First-principles data

## LiVS2 (C2/m)
GGA-PBEsol results
volume: 14.5 Å³/atom
experiment: LiVS2 (P-3m1): volume 15.19 Å³/atom (diffraction)